Computed values

Task: estimate the HLE17 result for HgF (#139).
Answer: theoretical smallest direct gap 2.772 eV

Task: estimate the DFT-HSE06 result for ordered Sn0.25Si0.75 (#115).
Answer: theoretical smallest direct gap 0.658 eV

Q: What does DFT-HSE06 give for MgNa2SnS4 (#111) (on the lattice of MgAg2SnS4)?
A: The theoretical smallest direct gap is 3.027 eV.

Task: estimate the B3PW91 result for Y2HfN2S2 (#139).
Answer: theoretical smallest direct gap 2.052 eV

Task: estimate the DFT-HSE06 result for Cs4Cu2PSb (#38).
Answer: theoretical smallest direct gap 1.825 eV

Task: estimate the PBEsol+D3(BJ) result for KCdCO3F (#187).
Answer: theoretical smallest direct gap 2.075 eV
Measurements on it find an optical gap of 5.46 eV (powder, UV-vis diffuse reflectance).

Q: What does DFT-HSE06 give for Mg4CdHgZn2Se8 (#6)?
A: The theoretical smallest direct gap is 1.854 eV.

Q: What does SCAN0 give for BaOsGeO6 (#149) (+2.4% shear strain between [1-100] and [11-20])?
A: The theoretical smallest direct gap is 2.680 eV.

Task: estimate the TM result for Sb4TeSe3Br4 (P3m1).
Answer: theoretical smallest direct gap 1.029 eV

Q: What does DFT-HSE06 give for Sn2Te3 (#1) (-0.5% biaxial strain in the (001) plane)?
A: The theoretical smallest direct gap is 0.974 eV, the strain energy per atom is 0.127 meV per atom and the mean biaxial stress (tension positive) is -0.151 GPa.

Task: estimate the DFT-HSE06 result for La4AlGa3O12 (#2).
Answer: theoretical smallest direct gap 5.914 eV, Hill-averaged shear modulus GH 95.63 GPa, E_VRH 243.6 GPa, Poisson's ratio νH in the Hill approximation 0.274, longitudinal sound speed in the polycrystalline material 6.586 km s⁻¹ and polycrystalline transverse sound velocity 3.676 km s⁻¹

Task: estimate the r2SCAN50 result for 3R-MoS2 (#160) (+4.5% shear strain between [1-100] and [0001]).
Answer: theoretical smallest direct gap 4.537 eV